Calculated properties

According to DFT (PBEsol), LaScAg2Cd2P4 [P3m1, trigonal] (periodic 2/2 multilayer) has an electron band mass of 0.42 m0.

At the DFT (PBEsol) level, Sr2Sb2O4BrCl [P-1] (2 + 2 superlattice) shows an electron band mass of 0.90 m0.

According to HSE06 hybrid DFT, an ultrathin sheet of CrSCl has a max. atomic spin moment ms of 2.991 μ_B.

According to r2SCAN meta-GGA, TaNbAsP [Cm, monoclinic] (periodic 1/1 multilayer) has a volume of 16.7 Å3/atom.

According to r2SCAN meta-GGA, Mn2CoNi [Cmmm, orthorhombic] has a magnetic moment per atom of 2.12 μ_B/atom.

According to EAM (force field), Fe3Pt4Ni [I4/mmm] has a c44 of 87.64 GPa, a maximum zone-centre vibrational frequency of the computational cell of 236.9 1/cm, a Poisson's ratio (Hill) of 0.380, a longitudinal sound velocity vl (polycrystalline) of 4.175 km/s, a transverse sound velocity vt of the polycrystalline aggregate of 1.835 km/s and a θD^el of 263.8 K.

According to EAM (force field), Ag2Pt [P-3m1, trigonal] has a volume of 15.8 Å3/atom.

At the DFT (PBEsol) level, Ta4CuGa [I422, tetragonal] shows a volume of 16.1 Å3/atom.

According to DFT (PBEsol), CuHg2BS4 [I-4, tetragonal] has a volume of 18.8 Å3/atom.

At the r2SCAN meta-GGA level, TaTiMn4B2 [C2/m] (2 + 2 superlattice) shows a density of states N(E) averaged over approximately EF ± 0.4 eV of 0.695 states/eV per atom, a spin polarization near EF of 23.18 % and a max. atomic spin moment ms of 1.325 μ_B.

According to BEEF-vdW, Hf2Zr2MnFe3 [P4/mmm, tetragonal] (periodic 4/4 multilayer) has a magnetic moment per atom of 0.00 μ_B/atom.

At the r²SCAN+D3(BJ) level, a sheet of TaS2 (two layers, parallel, S over a hollow) shows an a of 3.325 Å, a mean nearest-neighbor separation of 2.468 Å, a thickness between the outermost atoms of 9.226 Å and a vertical separation of the two layer centers of 6.120 Å.

At the HISS level, MnCu4ZnGa2 [P4/mmm, tetragonal] shows a magnetic moment per atom of 0.52 μ_B/atom.

According to r2SCAN meta-GGA, ordered Zr0.5Ti0.5Si2 [Amm2, orthorhombic] (periodic 1/1 multilayer) has a density of states N(E) averaged over approximately EF ± 0.4 eV of 0.257 states/eV per atom.

According to mBEEF, PdPtIn3Ga [Cmme, orthorhombic] (periodic 1/1 multilayer) has a calculated Eg of 0.00 eV.

According to HSE06+D3(BJ), WHfS4 [Cmm2, orthorhombic] has a density of states N(E) averaged over approximately EF ± 0.4 eV of 0.344 states/eV per atom.

At the PBEsol+DMFT level, CrCoCuIn [P4/mmm, tetragonal] (periodic 2/2 multilayer) shows a calculated Eg of 0.00 eV.

According to MS0, KNaIn2As2 [Cm, monoclinic] (periodic 1/1 multilayer) has an electron band mass of 0.15 m0.

According to HISS, an ultrathin sheet of GaAlSeS (parallel-stacked bilayer, Se on top of Se) has a calculated Eg of 2.49 eV.

At the r2SCAN meta-GGA level, Ge3SSeTe [Imm2, orthorhombic] shows a volume of 24.2 Å3/atom.

At the r2SCAN meta-GGA level, NiPtAuZn [P4/mmm, tetragonal] (periodic 2/2 multilayer) shows a volume of 14.2 Å3/atom.

According to PET-OMAD-S (machine-learned potential), Cd2SiGeN4 [I-4, tetragonal] (periodic 1/1 multilayer) has a volume of 12.4 Å3/atom.

According to DFT (PBEsol), LiCuSiS3 [P1, triclinic] (periodic 1/1 multilayer) has an electron band mass of 0.26 m0.

At the MACE-MPA-0 (machine-learned potential) level, NiPtAu2Ag4 [Pm, monoclinic] (periodic 1/1 multilayer) shows a B0 of 114 GPa.

According to MACE-MPA-0 (machine-learned potential), HfZrB [P2/m, monoclinic] (periodic 1/1 multilayer) has an arithmetic mean of the Voigt and Reuss shear moduli of 63.81 GPa, a Young's modulus (Voigt–Reuss–Hill average) of 165.0 GPa, a Poisson's ratio (Hill) of 0.293, a longitudinal sound velocity vl (polycrystalline) of 4.828 km/s, a transverse sound velocity vt of the polycrystalline aggregate of 2.612 km/s and a θD^el of 340.2 K.

According to r2SCAN meta-GGA, BaCaAg4Ge4 [P4/nmm, tetragonal] (periodic 2/2 multilayer) (remark: doubtful: the k-mesh, or the interpolation on it, may be too coarse) has a density of states N(E) averaged over approximately EF ± 0.4 eV of 0.318 states/eV per atom.

At the rev-vdW-DF2 level, LiTlBr2Cl2 [P2_1/m, monoclinic] (periodic 2/2 multilayer) shows a B0 of 18 GPa.

According to PET-OMAD-S (machine-learned potential), Hf3Zr3CN [P312, trigonal] (periodic 2/2 multilayer) has a c44 of 66.41 GPa, a Poisson's ratio (Hill) of 0.283, a longitudinal sound velocity vl (polycrystalline) of 4.645 km/s, a transverse sound velocity vt of the polycrystalline aggregate of 2.557 km/s and a θD^el of 326.5 K.

According to r2SCAN meta-GGA, orthorhombic LaTaO4 has an a of 3.956 Å, a b lattice parameter of 14.73 Å, a lattice parameter c of 5.646 Å, a theoretical density of 7.750 g/cc, a mean nearest-neighbor separation of 2.024 Å and an average distance from Ta to its 6 nearest neighbors of 1.990 Å. Experiment gives it a = 3.931, b = 14.793, c = 5.618 Å (diffraction, on the paper's own axes).

At the HSE06 hybrid DFT level, In4TeS [Amm2] shows a formation enthalpy of -0.24 eV atom⁻¹.

According to HSE06 hybrid DFT, ordered Ta0.5Nb0.5B2 [P6/mmm, hexagonal] (periodic 2/2 multilayer) has a volume of 9.1 Å3/atom.

According to DFT-LDA, Fe2Pd4CuAg [P4/mmm, tetragonal] (periodic 1/1 multilayer) has a density of states N(E) averaged over approximately EF ± 0.4 eV of 0.757 states/eV per atom, a spin polarization near EF of -42.09 % and a max. atomic spin moment ms of 2.892 μ_B.